Relaxed structures from a DFT study of Ag on Hf's site in HfSiO4 (I41/amd)

They can include metastable forms and reference structures, such as a clean host or a free molecule. Learned potentials proposed many of the starting structures, and made any amorphous part.

A periodic cell (1 Ag, 41 Hf, 168 O and 42 Si atoms, atomic moments summing to 0.9 μB), relaxed in r2SCAN:
252
Lattice="-13.1625 0 5.9708 -6.5812 -13.1625 0 3.2906 3.2906 14.927" pbc="T T T"
O -4.459 -8.226 0.418
Si -3.295 -4.939 0.742
O -6.581 -10.266 1.119
O -6.58 -12.668 1.172
O -9.863 -12.732 1.825
O -3.277 -6.148 1.834
O -3.298 -3.722 1.824
Hf -3.29 -1.645 2.234
Si -6.581 -11.467 2.259
Si -6.581 -4.985 2.259
O -5.364 -1.661 2.646
O -1.214 -1.626 2.645
O -7.851 -8.228 2.819
O -5.313 -8.227 2.816
O -11.95 -11.523 3.317
O -7.798 -11.468 3.33
O -7.798 -4.986 3.331
O -5.364 -4.985 3.33
Hf -9.878 -11.519 3.731
Hf -9.879 -4.933 3.732
Hf -3.283 -4.933 3.732
Si -6.58 -1.653 3.726
Si -6.581 -8.227 3.841
O -9.869 -2.864 4.146
O -3.288 -2.861 4.14
O -3.29 -0.428 4.141
O -9.887 -9.442 4.152
O -9.888 -7.009 4.151
O -3.273 -7.01 4.151
O -13.164 -9.442 4.808
O -13.164 -7.009 4.808
O -6.581 -2.868 4.806
O -6.582 -0.434 4.804
O 0.001 -0.42 4.807
O -6.581 -9.451 4.88
O -6.58 -7.002 4.879
Hf -13.167 -11.518 5.22
Si -9.872 -8.225 5.232
Hf -13.168 -4.926 5.223
Hf -6.581 -4.924 5.249
Si -9.869 -1.644 5.222
Si -3.289 -1.644 5.221
Hf -6.58 -11.528 5.25
O -17.668 -11.514 5.628
O -15.236 -11.515 5.637
O -11.09 -11.511 5.634
O -8.656 -11.515 5.639
O -11.091 -4.935 5.638
O -8.658 -4.934 5.642
O -4.505 -4.933 5.64
O -2.072 -4.936 5.634
O -15.234 -8.225 6.284
O -11.088 -8.223 6.309
O -8.652 -8.225 6.309
O -4.507 -8.228 6.307
O -11.086 -1.638 6.301
O -8.653 -1.643 6.302
O -4.508 -1.645 6.297
O -2.071 -1.643 6.298
Si -16.457 -11.513 6.713
Si -9.874 -11.513 6.716
Hf -13.155 -8.221 6.708
Si -9.876 -4.934 6.72
Si -3.287 -4.936 6.719
Hf -13.161 -1.618 6.711
Hf -6.58 -1.639 6.716
Hf -6.578 -8.225 6.773
O -13.16 -10.294 7.127
O -13.161 -6.143 7.127
O -13.162 -3.703 7.128
O -6.587 -3.713 7.13
O -6.581 0.435 7.125
O 0.003 0.424 7.134
O -6.581 -10.308 7.155
O -6.586 -6.145 7.151
O -16.44 -10.303 7.803
O -9.87 -10.296 7.796
O -9.871 -6.151 7.799
O -3.29 -6.155 7.793
O -9.875 -3.716 7.796
O -3.288 -3.716 7.792
O -9.879 0.434 7.796
O -3.293 0.431 7.789
Si -13.16 -11.511 8.206
Hf -16.405 -8.226 8.206
Hf -9.87 -8.224 8.217
Hf -3.281 -8.228 8.212
Si -13.159 -4.923 8.205
Si -6.586 -4.923 8.218
Hf -9.87 -1.642 8.206
Hf -3.29 -1.645 8.205
Si 0.002 1.634 8.224
O -14.361 -8.225 8.612
O -11.937 -8.224 8.622
O -7.795 -8.224 8.635
O -5.365 -8.228 8.634
O -11.947 -1.624 8.615
O -7.799 -1.641 8.618
O -5.368 -1.641 8.616
O -1.211 -1.646 8.616
O -18.527 -11.466 9.302
O -14.376 -11.512 9.286
O -11.944 -11.512 9.286
O -14.375 -4.929 9.286
O -11.944 -4.929 9.286
O -7.802 -4.924 9.295
O -5.366 -4.925 9.283
O -1.217 1.634 9.297
O 1.22 1.635 9.297
Hf -16.445 -11.518 9.702
Si -13.15 -8.226 9.703
Si -6.58 -8.228 9.718
Hf -9.868 -4.932 9.707
Hf -3.292 -4.935 9.708
Si -13.161 -1.636 9.697
Si -6.583 -1.641 9.7
Si 0.004 -1.647 9.7
Hf -3.289 1.645 9.701
O -16.437 -9.442 10.121
O -9.867 -9.441 10.116
O -9.867 -7.009 10.119
O -3.289 -7.024 10.105
O -9.874 -2.857 10.112
O -3.29 -2.849 10.103
O -9.872 -0.426 10.114
O -3.291 -0.421 10.09
O -6.592 -9.451 10.784
O -13.159 -9.442 10.78
O -13.159 -7.008 10.777
O -6.583 -7.009 10.789
O -13.16 -2.855 10.772
O -6.584 -2.855 10.781
O -6.592 -0.422 10.773
O 0.013 -0.43 10.777
Si -16.447 -8.226 11.203
Si -9.866 -8.227 11.198
Si -3.289 -8.244 11.181
Hf -13.159 -4.933 11.188
Hf -6.562 -4.931 11.197
Si -9.87 -1.644 11.194
Si -3.291 -1.63 11.178
Hf -6.577 1.643 11.193
Hf 0.002 1.639 11.202
O -17.668 -11.522 11.612
O -15.235 -11.518 11.605
O -11.085 -4.936 11.604
O -8.65 -4.935 11.613
O -4.508 -4.936 11.564
O -2.076 -4.937 11.56
O -4.505 1.64 11.608
O -2.075 1.638 11.61
O 2.078 1.651 11.61
O -4.517 -8.282 12.243
O -4.519 -1.591 12.241
O -2.063 -1.592 12.241
O -15.231 -8.228 12.278
O -11.085 -8.231 12.274
O -8.652 -8.228 12.279
O -11.089 -1.644 12.271
O -8.655 -1.647 12.274
Hf -13.156 -8.228 12.688
Hf -6.573 -8.227 12.693
Si -9.869 -4.939 12.687
Si -3.291 -4.936 12.67
Hf -13.16 -1.651 12.687
Hf -6.575 -1.645 12.684
Hf -0.007 -1.648 12.684
Si -9.868 1.641 12.688
Si -3.29 1.632 12.692
O -13.159 -10.303 13.1
O -6.587 -10.303 13.103
O -13.157 -6.154 13.091
O -6.559 -6.151 13.105
O -13.157 -3.722 13.09
O -6.559 -3.721 13.102
O -6.587 0.428 13.096
O 0.008 0.427 13.101
O -3.29 -6.242 13.588
O -3.29 -3.63 13.587
O -16.451 -10.303 13.762
O -9.871 -10.31 13.77
O -9.876 -6.156 13.766
O -9.877 -3.723 13.767
O -9.867 0.425 13.767
O -3.29 0.422 13.779
Hf -3.289 -8.171 14.127
Hf -3.291 -1.701 14.126
Hf -9.867 -8.236 14.18
Si -13.162 -4.939 14.17
Si -6.559 -4.936 14.185
Hf -9.869 -1.649 14.18
Si -6.58 1.641 14.178
Si 0.001 1.643 14.18
O -14.371 -8.23 14.59
O -11.941 -8.228 14.589
O -7.797 -8.227 14.597
O -5.364 -8.222 14.587
O -11.943 -1.651 14.589
O -5.365 -1.65 14.584
O -1.216 -1.651 14.584
O -7.797 -1.649 14.594
O -14.379 -4.937 15.242
O -7.805 -4.937 15.244
O -11.949 -4.939 15.253
O -5.417 -4.935 15.347
O -7.795 1.64 15.26
O -5.363 1.634 15.257
O -1.215 1.638 15.261
O 1.217 1.649 15.261
Si -13.155 -8.23 15.671
Si -6.576 -8.224 15.671
Hf -9.89 -4.942 15.665
Si -6.577 -1.65 15.67
Hf -9.869 1.64 15.673
Hf -3.291 1.619 15.667
Ag -3.294 -4.935 15.964
O -3.292 -2.896 16.045
O -16.449 -9.453 16.064
O -9.871 -9.46 16.085
O -9.874 -7.02 16.084
O -9.874 -2.868 16.087
O -3.29 -0.495 16.098
O -9.871 -0.435 16.085
O -13.146 -9.451 16.744
O -13.16 -2.863 16.749
O -13.159 -7.015 16.75
O -6.595 -7.014 16.763
O -6.596 -2.859 16.762
O -6.573 -0.434 16.754
Si -9.875 -8.239 17.162
Hf -13.189 -4.938 17.159
Hf -6.635 -4.935 17.163
Si -9.875 -1.65 17.166
Hf -6.58 1.643 17.163
O -11.105 -4.939 17.578
O -8.677 -4.939 17.571
O -8.653 1.646 17.581
O -4.503 1.624 17.571
O -15.223 -8.283 18.213
O -11.089 -8.231 18.245
O -11.09 -1.648 18.247
O -8.659 -1.645 18.247
Hf -13.168 -8.227 18.655
Si -9.893 -4.935 18.656
Si -9.869 1.657 18.663
O -13.189 -6.152 19.071
O -13.189 -3.722 19.07
O -6.571 2.859 19.065
O -9.871 0.436 19.741
O -9.869 2.867 19.751
Si -13.191 -4.936 20.152
O -11.946 -1.646 20.565

The host's own cell (HfSiO4), relaxed in HSE06 with the lattice held:
{"group": "I4_1/amd", "origin": 2, "cell": {"a": 6.581, "c": 5.971}, "sites": [["Hf", "4b", 0, 0.25, 0.375], ["O", "16h", 0, 0.0659, 0.6946], ["Si", "4a", 0, 0.25, 0.875]]}

A periodic cell (1 Ag, 15 Hf, 64 O and 16 Si atoms, charge +1), relaxed in HSE06 with forces of up to 0.23 eV/Å left:
96
Lattice="6.5812 -6.5812 5.9708 6.5812 6.5812 5.9708 -6.5812 -6.5812 5.9708" pbc="T T T"
O 1.212 -1.65 2.638
O -1.212 -1.649 2.638
Si 0 -1.649 3.708
Hf 3.3 1.638 3.734
O 3.331 -0.44 4.147
O 3.339 -2.861 4.151
O 0 -2.851 4.798
O 0.001 -0.447 4.798
Si 3.368 -1.649 5.219
Hf 0 -4.914 5.251
O -4.504 -4.939 5.632
O -2.083 -4.929 5.648
O 2.083 -4.932 5.648
O 4.504 -4.943 5.633
O 2.083 1.63 5.648
O 4.504 1.639 5.632
O 2.135 -1.651 6.292
O 4.543 -1.636 6.37
Si -3.302 -4.933 6.719
Si 3.302 -4.934 6.719
Hf 0 -1.649 6.678
Si 3.302 1.635 6.719
Hf 6.581 4.931 6.702
O 0.001 -6.126 7.148
O 6.582 -6.076 7.137
O 0.001 -3.703 7.113
O 6.582 -3.661 7.138
Ag 6.581 -1.649 7.136
O 6.58 0.362 7.138
O 6.582 2.776 7.136
O -3.301 -6.145 7.798
O 3.299 -6.145 7.8
O -3.305 -3.719 7.796
O 3.307 -3.718 7.793
O 3.303 0.422 7.797
O 3.301 2.847 7.798
Hf -3.279 -8.23 8.209
Hf 3.279 -8.231 8.209
Si 0.001 -4.905 8.206
Si 6.581 -4.904 8.243
Hf 3.21 -1.649 8.218
Si 6.582 1.606 8.243
O -1.211 -8.227 8.61
O 1.211 -8.235 8.61
O -1.196 -1.65 8.611
O 1.196 -1.649 8.612
O 5.364 -1.667 8.738
O 7.799 -1.638 8.738
O -1.222 -4.865 9.262
O 1.223 -4.862 9.263
O 5.371 -4.905 9.308
O 7.792 -4.903 9.308
O 5.371 1.606 9.307
O 7.792 1.607 9.308
Si 0 -8.23 9.721
Hf 3.283 -4.942 9.704
Si 0 -1.649 9.714
Hf 3.283 1.648 9.705
Hf 9.88 1.644 9.707
Si 6.582 -1.65 9.846
O 3.248 -9.439 10.119
O 3.245 -7.019 10.121
O 3.31 -2.851 10.113
O 9.852 -2.852 10.112
O 3.311 -0.446 10.111
O 9.854 -0.447 10.111
O -0.006 -9.535 10.627
O 0.006 -6.923 10.623
O 0 -2.854 10.791
O 6.586 -2.877 10.842
O 0 -0.444 10.791
O 6.577 -0.422 10.839
Hf -0.001 -11.477 11.145
Hf 0 -4.982 11.145
Si 3.213 -8.23 11.19
Hf 6.581 -4.967 11.222
Si 3.296 -1.647 11.204
Si 9.867 -1.65 11.203
O 2.077 -4.938 11.603
O 4.498 -4.948 11.619
O 2.039 -8.237 12.341
O 4.446 -8.228 12.263
O 2.08 -1.647 12.267
O 4.51 -1.65 12.273
O 8.653 -1.647 12.272
O 11.083 -1.65 12.267
Si 3.279 -4.945 12.69
Hf 6.582 -1.648 12.775
O 6.581 -6.177 13.085
O 6.581 -3.754 13.118
O 3.275 -6.16 13.764
O 3.282 -3.734 13.771
Hf 3.372 -8.231 14.189
Si 6.581 -4.974 14.178
O 5.358 -5.015 15.234
O 7.803 -5.012 15.234

A periodic cell (1 Ag, 15 Hf, 64 O and 16 Si atoms, charge +1), relaxed in HSE06 with forces of up to 0.21 eV/Å left:
96
Lattice="6.5812 -6.5812 5.9708 6.5812 6.5812 5.9708 -6.5812 -6.5812 5.9708" pbc="T T T"
O -1.211 -1.649 2.644
O 1.211 -1.65 2.645
Si 0 -1.649 3.715
Hf 3.298 1.641 3.733
O 3.304 -2.86 4.128
O 3.303 -0.439 4.127
O 0 -2.851 4.808
O 0 -0.448 4.807
Hf 0 -4.926 5.249
Si 3.314 -1.649 5.183
O -4.503 -4.924 5.633
O -2.081 -4.92 5.646
O 2.081 -4.921 5.646
O 4.503 -4.925 5.632
O 2.081 1.622 5.646
O 4.503 1.625 5.632
O 2.123 -1.649 6.292
O 4.478 -1.647 6.339
Si -3.299 -4.922 6.718
Si 3.299 -4.923 6.717
Hf 0 -1.649 6.691
Si 3.299 1.624 6.717
Hf 6.582 4.932 6.71
O 6.581 -6.084 7.14
O 0 -3.702 7.12
O 6.581 -3.661 7.122
Ag 6.582 -1.649 7.065
O 6.581 0.362 7.122
O 6.581 2.785 7.14
O 0.001 -6.13 7.152
O -3.3 -6.137 7.793
O 3.3 -6.136 7.794
O -3.305 -3.706 7.798
O 3.304 -3.707 7.797
O 3.305 0.409 7.797
O 3.3 2.839 7.792
Hf -3.279 -8.23 8.188
Hf 3.279 -8.231 8.19
Si 0 -4.909 8.211
Si 6.581 -4.892 8.232
Si 6.582 1.594 8.232
Hf 3.212 -1.649 8.253
O -1.213 -8.229 8.613
O 1.213 -8.232 8.612
O -1.196 -1.649 8.622
O 1.196 -1.65 8.621
O 5.34 -1.652 8.774
O 7.823 -1.648 8.774
O -1.223 -4.872 9.268
O 1.223 -4.87 9.268
O 5.37 -4.897 9.303
O 7.793 -4.897 9.303
O 5.37 1.6 9.303
O 7.793 1.599 9.303
Si 0 -8.23 9.717
Hf 3.284 -4.94 9.705
Si 0 -1.649 9.727
Hf 3.284 1.642 9.704
Hf 9.879 1.642 9.703
Si 6.581 -1.649 9.841
O 3.28 -9.441 10.098
O 3.277 -7.019 10.099
O 3.29 -2.852 10.123
O 9.873 -2.853 10.124
O 3.29 -0.445 10.123
O 9.873 -0.446 10.123
O -0.003 -9.525 10.642
O 0.003 -6.934 10.64
O 0 -2.859 10.796
O 6.584 -2.874 10.85
O 0 -0.439 10.796
O 6.579 -0.424 10.849
Hf 0.001 -11.483 11.157
Si 3.268 -8.23 11.153
Hf 0.001 -4.977 11.158
Hf 6.581 -4.954 11.221
Si 3.288 -1.649 11.211
Si 9.875 -1.649 11.212
O 2.078 -4.955 11.604
O 4.501 -4.959 11.617
O 2.103 -8.235 12.309
O 4.458 -8.231 12.263
O 2.075 -1.649 12.276
O 4.505 -1.649 12.275
O 8.658 -1.648 12.275
O 11.088 -1.649 12.277
Si 3.283 -4.956 12.688
Hf 6.581 -1.649 12.764
O 6.582 -6.177 13.091
O 6.581 -3.75 13.123
O 3.277 -6.173 13.768
O 3.281 -3.742 13.764
Hf 3.369 -8.229 14.223
Si 6.581 -4.97 14.182
O 5.358 -5.008 15.239
O 7.804 -5.007 15.239

A periodic cell (1 Ag, 15 Hf, 64 O and 16 Si atoms, net moment 1 μB), relaxed in HSE06 with forces of up to 0.11 eV/Å left:
96
Lattice="6.5812 -6.5812 5.9708 6.5812 6.5812 5.9708 -6.5812 -6.5812 5.9708" pbc="T T T"
O -1.21 -1.646 2.631
O 1.211 -1.646 2.631
Si 0.001 -1.646 3.706
Hf 3.299 1.645 3.725
O 3.313 -2.856 4.14
O 3.314 -0.435 4.14
O 0 -2.859 4.779
O 0 -0.432 4.779
Hf 0.001 -4.924 5.234
Si 3.33 -1.645 5.222
O -4.503 -4.934 5.626
O -2.08 -4.932 5.636
O 2.081 -4.932 5.636
O 4.504 -4.934 5.627
O 2.081 1.64 5.636
O 4.504 1.642 5.627
O 2.08 -1.646 6.273
O 4.477 -1.645 6.37
Si -3.297 -4.933 6.708
Si 3.298 -4.933 6.708
Hf 0.001 -1.645 6.685
Si 3.298 1.642 6.708
Hf 6.581 4.936 6.699
Ag 6.581 -1.646 7.036
O 0 -6.128 7.142
O 6.582 -6.072 7.132
O 0 -3.708 7.104
O 6.581 -3.647 7.102
O 6.581 0.356 7.102
O 6.582 2.78 7.132
O -3.3 -6.145 7.788
O 3.301 -6.145 7.788
O -3.29 -3.723 7.787
O 3.291 -3.723 7.787
O 3.291 0.432 7.787
O 3.301 2.854 7.788
Hf -3.278 -8.227 8.202
Hf 3.279 -8.227 8.199
Si 0 -4.907 8.199
Si 6.581 -4.878 8.219
Hf 3.24 -1.646 8.192
Si 6.582 1.587 8.219
O -1.212 -8.227 8.592
O 1.213 -8.227 8.592
O -1.2 -1.646 8.61
O 1.201 -1.646 8.611
O 5.335 -1.646 8.769
O 7.828 -1.646 8.768
O -1.222 -4.867 9.256
O 1.222 -4.867 9.257
O 5.369 -4.882 9.287
O 7.794 -4.882 9.287
O 5.369 1.591 9.287
O 7.794 1.591 9.287
Si 0 -8.227 9.7
Hf 3.283 -4.936 9.694
Si 0 -1.646 9.707
Hf 3.282 1.645 9.694
Hf 9.881 1.645 9.696
Si 6.582 -1.646 9.819
O 3.269 -9.437 10.111
O 3.269 -7.017 10.111
O 3.286 -2.855 10.111
O 9.877 -2.855 10.11
O 3.286 -0.436 10.11
O 9.877 -0.436 10.11
O 0 -9.532 10.604
O 0 -6.921 10.602
O 0 -2.854 10.785
O 6.581 -2.868 10.839
O 0 -0.437 10.785
O 6.581 -0.423 10.839
Hf 0 -11.468 11.143
Hf 0 -4.986 11.143
Si 3.252 -8.227 11.194
Hf 6.582 -4.949 11.205
Si 3.287 -1.645 11.191
Si 9.876 -1.646 11.19
O 2.078 -4.939 11.597
O 4.501 -4.941 11.606
O 4.502 -8.227 12.244
O 2.105 -8.227 12.342
O 2.074 -1.645 12.264
O 4.502 -1.645 12.262
O 8.661 -1.645 12.261
O 11.089 -1.645 12.263
Si 3.284 -4.94 12.679
Hf 6.582 -1.646 12.743
O 6.582 -6.165 13.075
O 6.581 -3.744 13.112
O 3.291 -6.149 13.758
O 3.281 -3.728 13.758
Hf 3.341 -8.227 14.164
Si 6.582 -4.965 14.17
O 5.36 -5.005 15.227
O 7.803 -5.005 15.227

A periodic cell (1 Ag, 15 Hf, 64 O and 16 Si atoms, charge -1, net moment 2 μB), relaxed in HSE06 with forces of up to 0.19 eV/Å left:
96
Lattice="6.5812 -6.5812 5.9708 6.5812 6.5812 5.9708 -6.5812 -6.5812 5.9708" pbc="T T T"
O -1.219 -1.646 2.649
O 1.22 -1.646 2.65
Si 0 -1.646 3.713
Hf 3.296 1.645 3.72
O 3.3 -2.857 4.139
O 3.3 -0.434 4.139
O 0 -2.86 4.787
O 0 -0.431 4.787
Hf -0.001 -4.925 5.228
Si 3.307 -1.646 5.224
O -4.496 -4.947 5.625
O -2.076 -4.933 5.641
O 2.077 -4.933 5.638
O 4.496 -4.947 5.623
O 2.077 1.641 5.638
O 4.497 1.656 5.623
O 2.054 -1.645 6.269
O 4.45 -1.646 6.353
Si -3.295 -4.936 6.71
Si 3.295 -4.936 6.709
Hf -0.001 -1.645 6.694
Si 3.295 1.645 6.709
Hf 6.584 4.937 6.701
Ag 6.583 -1.646 7.024
O 0.001 -6.135 7.141
O 6.581 -3.756 7.099
O 0.001 -3.714 7.112
O 6.581 0.465 7.1
O 6.581 -6.163 7.152
O 6.581 2.873 7.152
O -3.295 -6.15 7.785
O 3.296 -6.149 7.785
O -3.29 -3.727 7.788
O 3.29 -3.728 7.788
O 3.291 0.437 7.788
O 3.297 2.857 7.785
Hf -3.282 -8.227 8.202
Hf 3.282 -8.226 8.208
Si 0 -4.916 8.205
Si 6.582 -4.937 8.208
Hf 3.266 -1.646 8.178
Si 6.582 1.647 8.208
O -1.215 -8.227 8.594
O 1.215 -8.226 8.593
O -1.207 -1.646 8.611
O 1.207 -1.646 8.61
O 5.328 -1.646 8.762
O 7.836 -1.646 8.763
O -1.225 -4.879 9.259
O 1.226 -4.879 9.257
O 5.37 -4.921 9.29
O 7.793 -4.921 9.291
O 5.37 1.631 9.29
O 7.793 1.631 9.291
Si 0 -8.227 9.703
Hf 3.285 -4.935 9.698
Si 0.001 -1.646 9.701
Hf 3.284 1.644 9.699
Hf 9.878 1.645 9.692
Si 6.581 -1.646 9.79
O 3.282 -9.44 10.11
O 3.282 -7.014 10.11
O 3.284 -2.86 10.111
O 9.879 -2.859 10.111
O 3.285 -0.432 10.11
O 9.879 -0.433 10.111
O 0 -9.536 10.605
O 0 -6.919 10.606
O -0.001 -2.859 10.774
O 6.582 -2.867 10.829
O -0.001 -0.433 10.774
O 6.582 -0.424 10.829
Hf 0.003 -11.463 11.179
Si 3.275 -8.227 11.193
Hf 0.003 -4.992 11.18
Hf 6.58 -4.948 11.198
Si 3.289 -1.645 11.184
Si 9.874 -1.645 11.185
O 2.085 -4.926 11.596
O 4.505 -4.94 11.611
O 4.528 -8.227 12.238
O 2.131 -8.227 12.321
O 2.081 -1.646 12.264
O 4.504 -1.645 12.257
O 8.66 -1.646 12.258
O 11.082 -1.646 12.266
Si 3.287 -4.936 12.681
Hf 6.58 -1.646 12.734
O 6.582 -6.158 13.082
O 6.582 -3.738 13.112
O 3.291 -6.146 13.759
O 3.285 -3.722 13.756
Hf 3.315 -8.227 14.144
Si 6.581 -4.956 14.176
O 5.356 -4.994 15.229
O 7.808 -4.994 15.228

A periodic cell (1 Ag, 15 Hf, 64 O and 16 Si atoms, charge -2, net moment 1 μB), relaxed in HSE06 with forces of up to 0.17 eV/Å left:
96
Lattice="6.5812 -6.5812 5.9708 6.5812 6.5812 5.9708 -6.5812 -6.5812 5.9708" pbc="T T T"
O -1.221 -1.651 2.668
O 1.222 -1.65 2.669
Si 0 -1.651 3.731
Hf 3.296 1.645 3.727
O 3.308 -2.861 4.145
O 3.309 -0.44 4.146
O 0 -2.873 4.791
O 0 -0.43 4.793
Hf 0 -4.949 5.226
Si 3.298 -1.651 5.237
O -4.496 -4.943 5.632
O -2.077 -4.935 5.645
O 2.079 -4.935 5.644
O 4.497 -4.943 5.631
O 2.079 1.634 5.644
O 4.497 1.642 5.631
O 2.043 -1.651 6.263
O 4.442 -1.651 6.367
Si -3.295 -4.937 6.717
Si 3.296 -4.937 6.715
Hf 0 -1.651 6.716
Ag 6.583 -1.651 6.72
Si 3.296 1.635 6.716
Hf 6.584 4.932 6.716
O 0.001 -6.143 7.147
O 6.581 -3.788 7.067
O 0.001 -3.726 7.114
O 6.581 0.487 7.065
O 6.581 -6.188 7.168
O 6.581 2.888 7.169
O -3.296 -6.155 7.787
O 3.297 -6.154 7.788
O -3.288 -3.735 7.8
O 3.289 -3.736 7.8
O 3.289 0.435 7.801
O 3.298 2.852 7.788
Hf -3.283 -8.231 8.206
Hf 3.283 -8.231 8.21
Si 0.001 -4.923 8.21
Si 6.582 -4.933 8.196
Hf 3.333 -1.651 8.217
Si 6.582 1.632 8.195
O -1.218 -8.233 8.568
O 1.219 -8.233 8.568
O -1.211 -1.651 8.62
O 1.212 -1.651 8.619
O 7.902 -1.65 8.853
O 5.262 -1.65 8.852
O -1.227 -4.881 9.26
O 1.229 -4.881 9.259
O 5.37 -4.923 9.286
O 7.793 -4.923 9.287
O 5.371 1.621 9.286
O 7.792 1.621 9.287
Si 0.001 -8.232 9.662
Hf 3.286 -4.936 9.703
Si 0.001 -1.651 9.702
Si 6.582 -1.651 9.742
Hf 3.285 1.634 9.705
Hf 9.878 1.635 9.7
O 3.274 -9.443 10.116
O 3.274 -7.02 10.116
O 3.232 -2.879 10.144
O 9.932 -2.878 10.144
O 3.232 -0.422 10.144
O 9.932 -0.423 10.144
O 0 -9.552 10.552
O 0 -6.912 10.55
O 0 -2.863 10.784
O 6.582 -2.869 10.836
O 0 -0.439 10.783
O 6.582 -0.432 10.836
Hf 0.002 -11.481 11.189
Si 3.284 -8.232 11.207
Hf 0.003 -4.984 11.187
Hf 6.581 -4.934 11.194
Si 3.273 -1.651 11.193
Si 9.891 -1.65 11.194
O 2.086 -4.94 11.603
O 4.504 -4.948 11.616
O 4.54 -8.232 12.233
O 2.14 -8.231 12.336
O 2.076 -1.651 12.288
O 4.492 -1.651 12.257
O 8.672 -1.651 12.258
O 11.088 -1.651 12.29
Si 3.287 -4.946 12.688
Hf 6.581 -1.651 12.688
O 6.582 -6.157 13.085
O 6.583 -3.741 13.116
O 3.294 -6.148 13.772
O 3.285 -3.728 13.759
Hf 3.25 -8.232 14.184
Si 6.582 -4.96 14.18
O 5.354 -5 15.23
O 7.81 -5 15.229

A periodic cell (1 Ag, 15 Hf, 64 O and 16 Si atoms, charge -3), relaxed in HSE06:
96
Lattice="6.5812 -6.5812 5.9708 6.5812 6.5812 5.9708 -6.5812 -6.5812 5.9708" pbc="T T T"
O -1.227 -1.645 2.678
O 1.228 -1.645 2.678
Si 0 -1.646 3.731
Hf 3.297 1.651 3.729
O 3.281 -2.858 4.13
O 3.282 -0.434 4.13
O 0.001 -2.874 4.784
O 0.001 -0.419 4.785
Hf 0 -4.94 5.228
Si 3.239 -1.646 5.22
O -4.491 -4.941 5.628
O 4.491 -4.94 5.627
O 4.491 1.648 5.627
O -2.075 -4.928 5.652
O 2.076 -4.929 5.652
O 2.077 1.636 5.651
O 1.974 -1.646 6.23
O 4.344 -1.646 6.352
Si -3.296 -4.931 6.717
Si 3.297 -4.931 6.716
Hf 0 -1.646 6.729
Ag 6.582 -1.645 6.717
Si 3.297 1.639 6.716
Hf 6.582 4.936 6.705
O 6.583 -3.883 7.081
O 0.001 -3.729 7.118
O 6.582 0.593 7.081
O 6.581 -6.254 7.203
O 0.001 -6.141 7.151
O 6.581 2.964 7.206
O -3.299 -6.152 7.781
O 3.299 -6.151 7.782
O -3.287 -3.736 7.805
O 3.287 -3.737 7.805
O 3.287 0.444 7.805
O 3.3 2.859 7.781
Hf -3.288 -8.228 8.202
Hf 3.288 -8.228 8.205
Si 6.582 -4.989 8.212
Si 0 -4.923 8.217
Hf 3.349 -1.646 8.189
Si 6.582 1.698 8.213
O -1.22 -8.228 8.569
O 1.221 -8.229 8.569
O -1.217 -1.647 8.625
O 1.217 -1.647 8.625
O 5.238 -1.647 8.886
O 7.926 -1.647 8.887
O -1.235 -4.876 9.253
O 1.236 -4.876 9.253
O 5.369 -4.946 9.302
O 7.794 -4.947 9.303
O 5.369 1.654 9.302
O 7.794 1.654 9.303
Si 0 -8.228 9.672
Hf 3.285 -4.93 9.704
Si 0 -1.646 9.702
Si 6.582 -1.647 9.732
Hf 3.284 1.638 9.703
Hf 9.879 1.637 9.7
O 3.3 -9.44 10.101
O 3.3 -7.015 10.101
O 3.231 -2.882 10.15
O 9.933 -2.882 10.151
O 3.231 -0.411 10.15
O 9.933 -0.411 10.15
O -0.001 -9.571 10.518
O 0 -6.883 10.516
O 0 -2.863 10.779
O 6.582 -2.867 10.834
O 0 -0.429 10.778
O 6.581 -0.426 10.834
Hf 0.001 -11.46 11.216
Si 3.344 -8.228 11.191
Hf 0.001 -4.995 11.215
Hf 6.581 -4.934 11.2
Si 3.277 -1.646 11.186
Si 9.886 -1.646 11.187
O 2.09 -4.933 11.599
O 4.506 -4.946 11.623
O 4.609 -8.227 12.199
O 2.238 -8.228 12.322
O 2.082 -1.646 12.285
O 4.496 -1.646 12.253
O 8.667 -1.646 12.253
O 11.08 -1.646 12.286
Si 3.285 -4.943 12.687
Hf 6.581 -1.647 12.686
O 6.582 -6.145 13.089
O 6.582 -3.732 13.121
O 3.294 -6.138 13.776
O 3.282 -3.722 13.752
Hf 3.232 -8.228 14.158
Si 6.582 -4.951 14.188
O 5.346 -4.997 15.224
O 7.817 -4.996 15.224
